| compound | space group | system | lab value | functional | calculated band gap [eV] |
|---|---|---|---|---|---|
| hexagonal LiIO3 | - | - | band gap 4.0 eV (298 K) | BLYP | 3.70 |
| CsIO3 | R3m, #160 | - | band gap 4.2 eV (powder) | HSE06, corrected for spin-orbit coupling | 4.37 |
| NaCeP2Se6 | P21/c | - | - | rVV10 | 0.41 |
| half-Heusler ZnLiP | - | at the r2SCAN geometry | band gap 2.04 eV (direct) | G₀W₀@PBE | 1.94 |
| marcasite-type RuP2 | Pnnm, #58 | - | band gap 1.0 eV (powder, 300 K, handbook value) | RPBE | 0.50 |
| Tl6SeI4 | P4/mnc, #128 | - | band gap 1.86 eV (single crystal, indirect) | AM05 | 1.59 |
| ZnNa2Ge2Se6 | I4/mcm, #140 | - | ZnNa2Ge2Se6 (tetragonal): band gap 2.36 eV | PBE0 | 3.12 |
| orthorhombic MoO3 | - | r2SCAN+rVV10 optimized structure | band gap 3.03 eV (orthorhombic, powder, UV-vis diffuse reflectance) | PBEsol-1/2 | 3.24 |